Computed values

According to r²SCAN, a Si atom occupying a C lattice site (next to 3 Ta and 3 Ti) in trigonal TiTa5Al2C4 (P-3m1) (6.25% Si substitution) has an a-axis length of 3.107 angstrom, a c lattice constant of 19.09 angstrom, a ⟨d_NN⟩ (dopant site, 6-fold coordination) of 2.333 angstrom and a volumetric strain based on volume per atom of 1.884 %.
At the HSE06 level, an Ag atom occupying a Cu lattice site in orthorhombic K2CuP (Cmcm) (sublattice concentration 1/8) shows an a-axis length of 9.882 angstrom, a b-axis lattice constant of 7.469 angstrom, a c lattice constant of 5.829 angstrom, a ⟨d_NN⟩ (dopant site, 2-fold coordination) of 2.420 angstrom and a volumetric strain based on volume per atom of 1.024 %.
At the r²SCAN level, a C atom occupying a N lattice site in hexagonal Zr4GaPN2 (P-6m2) (sublattice concentration 1/8) shows an a-axis length of 3.351 angstrom, a c lattice constant of 12.97 angstrom, a ⟨d_NN⟩ (dopant site, 6-fold coordination) of 2.309 angstrom and a volumetric strain based on volume per atom of 0.507 %.
According to r²SCAN, a Ti atom occupying a vanadium lattice site in cubic VRuRhZn (F-43m) (sublattice concentration 1/8) has an a-axis length of 5.971 angstrom, a ⟨d_NN⟩ (dopant site, 8-fold coordination) of 2.615 angstrom and a volumetric strain based on volume per atom of 0.507 %.
At the r²SCAN level, monoclinic ScTe2 (C2/m) shows an a-axis length of 7.171 angstrom, a b-axis lattice constant of 13.84 angstrom and a c lattice constant of 4.004 angstrom.
At the r²SCAN level, a B atom occupying a N lattice site (site 4 of 8) in trigonal Ti2Mo5CrN8 (P3m1) (3.12% B substitution) (remark: doubtful) shows an a-axis length of 2.853 angstrom, a c lattice constant of 22.19 angstrom, a ⟨d_NN⟩ (dopant site, 6-fold coordination) of 2.172 angstrom and a volumetric strain based on volume per atom of 0.815 %.
At the r²SCAN level, orthorhombic Cu2SiSSe2 (Cmc21) shows an a-axis length of 11.43 angstrom, a b-axis lattice constant of 6.578 angstrom and a c lattice constant of 6.223 angstrom.
According to r²SCAN, a Pb atom occupying a Si lattice site in hexagonal CrSi2 (sublattice concentration 1/18) has an a-axis length of 4.437 angstrom, a c lattice constant of 6.399 angstrom, a ⟨d_NN⟩ (dopant site, 10-fold coordination) of 2.639 angstrom and a volumetric strain based on volume per atom of 4.664 %.
At the PBEsol level, monoclinic PtAg5 (Pm) shows an a-axis length of 2.853 angstrom, a b-axis lattice constant of 4.667 angstrom, a c lattice constant of 7.500 angstrom, a density ρ of 12.46 g cm⁻³, a mean nearest-neighbour distance of 2.808 angstrom and an average distance between Pt and its 12 nearest neighbours of 2.837 angstrom.
According to HSE06, a Ti atom occupying a Bi lattice site in orthorhombic LaBiAl2O6 (Imm2) (sublattice concentration 1/4) has an a-axis length of 5.341 angstrom, a b-axis lattice constant of 7.495 angstrom, a c lattice constant of 5.416 angstrom and a volumetric strain based on volume per atom of -0.811 %.
According to PBEsol, a Sr atom occupying a La lattice site (12-fold site) in tetragonal La3Cu (P4/mmm) (sublattice concentration 1/24) has an a-axis length of 3.645 angstrom, a c lattice constant of 8.631 angstrom, a ⟨d_NN⟩ (dopant site, 12-fold coordination) of 3.769 angstrom and a volumetric strain based on volume per atom of 2.289 %.
At the r²SCAN level, a Hg atom occupying an Au lattice site in trigonal La3AuGa3Ge2 (P31m) (sublattice concentration 1/6) shows an a-axis length of 7.429 angstrom, a c lattice constant of 4.416 angstrom, a ⟨d_NN⟩ (dopant site, 9-fold coordination) of 2.951 angstrom and a volumetric strain based on volume per atom of 0.650 %.
At the r²SCAN level, Mo substituting for V in alpha-Sr2VO4 (I4/mmm) (1 in 5) shows an a-axis length of 3.842 angstrom, a c lattice constant of 12.68 angstrom, a ⟨d_NN⟩ (dopant site, 6-fold coordination) of 1.939 angstrom and a volumetric strain based on volume per atom of 2.313 %.
According to HSE06, an Ir atom occupying an Al lattice site (site 1 of 4) in kyanite (Al2SiO5) (sublattice concentration 1/8) has an a-axis length of 5.635 angstrom, a b-axis lattice constant of 7.190 angstrom, a c lattice constant of 7.875 angstrom, a ⟨d_NN⟩ (dopant site, 6-fold coordination) of 2.029 angstrom and a volumetric strain based on volume per atom of 2.536 %.
According to HSE06, fergusonite LuNbO4 has an a-axis length of 6.986 angstrom, a b-axis lattice constant of 10.86 angstrom and a c lattice constant of 5.039 angstrom. Experimentally, it has a = 6.981, b = 10.827, c = 5.041 Å (single crystal, single-crystal X-ray diffraction, on the paper's own axes).
According to HSE06, GeSi5 (P21/m) has an a-axis length of 6.703 angstrom, a b-axis lattice constant of 3.876 angstrom, a c lattice constant of 9.480 angstrom, a density ρ of 2.873 g cm⁻³, a mean nearest-neighbour distance of 2.360 angstrom and a β angle of the conventional unit cell of 90.03 °.
According to r²SCAN, orthorhombic La3Ag2 (Fmmm) has an a-axis length of 5.417 angstrom, a b-axis lattice constant of 5.421 angstrom, a c lattice constant of 20.14 angstrom, a density ρ of 7.102 g cm⁻³, a mean nearest-neighbour distance of 3.283 angstrom and an average distance between Ag and its 8 nearest neighbours of 3.295 angstrom.
At the rev-vdW-DF2 level, monoclinic MgAcGeBr (C2/m) shows an a-axis length of 7.890 angstrom, a b-axis lattice constant of 4.557 angstrom, a c lattice constant of 13.85 angstrom, a density ρ of 5.486 g cm⁻³, a mean nearest-neighbour distance of 2.974 angstrom and an average distance between Br and its 3 nearest neighbours of 3.210 angstrom.
At the r²SCAN level, an Y atom occupying a Cd lattice site in ilmenite CdSnO3 (R-3) (sublattice concentration 1/8) shows an a-axis length of 5.501 angstrom, a c lattice constant of 15.10 angstrom, a ⟨d_NN⟩ (dopant site, 6-fold coordination) of 2.299 angstrom and a volumetric strain based on volume per atom of 1.409 %.
At the r²SCAN level, trigonal MgCd3S3Se (P3m1) shows an a-axis length of 4.171 angstrom and a c lattice constant of 13.58 angstrom.
At the r²SCAN level, a Lu atom occupying a Mo lattice site in wolframite-type NiMoO4 (sublattice concentration 1/8) (remark: not the ground state) shows an a-axis length of 4.552 angstrom, a b-axis lattice constant of 5.617 angstrom, a c lattice constant of 4.906 angstrom, a ⟨d_NN⟩ (dopant site, 6-fold coordination) of 2.185 angstrom and a volumetric strain based on volume per atom of -0.352 %.
According to r²SCAN, rhombohedral CaIn2PbBr6 (R3) has an a-axis length of 8.030 angstrom and a c lattice constant of 19.85 angstrom.
At the r²SCAN level, tetragonal Co3Ni4 (I4/mmm) shows an a-axis length of 2.461 angstrom and a c lattice constant of 24.50 angstrom.
According to r²SCAN, a Ge atom occupying a Ga lattice site in hexagonal Hf5GaSb3 (P63/mcm) (sublattice concentration 1/4) has an a-axis length of 8.586 angstrom, a c lattice constant of 5.762 angstrom, a ⟨d_NN⟩ (dopant site, 8-fold coordination) of 2.755 angstrom and a volumetric strain based on volume per atom of 0.078 %.
According to r²SCAN, a Ga atom occupying a Ge lattice site in a sheet of AlGeTe3 (sublattice concentration 1/4) has an a-axis length of 4.060 angstrom, a b-axis lattice constant of 6.917 angstrom, a thickness between the outermost atoms of 8.108 angstrom, a ⟨d_NN⟩ (dopant site, 6-fold coordination) of 2.866 angstrom and a relative change in area per atom of 0.159 %.
At the r²SCAN level, tetragonal Hf2PdNi3Al2 (P-4m2) shows an a-axis length of 4.331 angstrom and a c lattice constant of 6.164 angstrom.
According to r²SCAN, a Zr atom occupying a Cu lattice site in cubic Pt7Cu (Fm-3m) (sublattice concentration 1/4) has an a-axis length of 7.845 angstrom, a ⟨d_NN⟩ (dopant site, 12-fold coordination) of 2.804 angstrom and a volumetric strain based on volume per atom of 1.534 %.
At the r²SCAN level, a Si atom occupying an Al lattice site in orthorhombic CaAl2Te4 (Cccm) (sublattice concentration 1/12) shows an a-axis length of 6.766 angstrom, a b-axis lattice constant of 11.56 angstrom, a c lattice constant of 11.53 angstrom, a ⟨d_NN⟩ (dopant site, 4-fold coordination) of 2.652 angstrom and a volumetric strain based on volume per atom of -0.089 %.
At the r²SCAN level, a Ga atom occupying a Ge lattice site (next to 5 Ni and 4 Pt) in tetragonal PtNi3Ge2 (P4mm) (12.5% Ga substitution) shows an a-axis length of 3.560 angstrom, a c lattice constant of 6.109 angstrom, a ⟨d_NN⟩ (dopant site, 9-fold coordination) of 2.491 angstrom and a volumetric strain based on volume per atom of -0.263 %.
According to r²SCAN, Ca substituting for Mg in MgMoF5 (C2/c) (1 in 4) (remark: not the ground state) has an a-axis length of 8.818 angstrom, a b-axis lattice constant of 6.492 angstrom, a c lattice constant of 7.619 angstrom, a ⟨d_NN⟩ (dopant site, 5-fold coordination) of 2.240 angstrom and a volumetric strain based on volume per atom of 5.045 %.
At the r²SCAN level, trigonal Ba3ZrTi2O9 (P-3m1) shows an a-axis length of 5.746 angstrom and a c lattice constant of 7.046 angstrom.
At the r²SCAN level, tetragonal Mg6LaCu2 (P4/mmm) shows an a-axis length of 4.341 angstrom and a c lattice constant of 10.40 angstrom.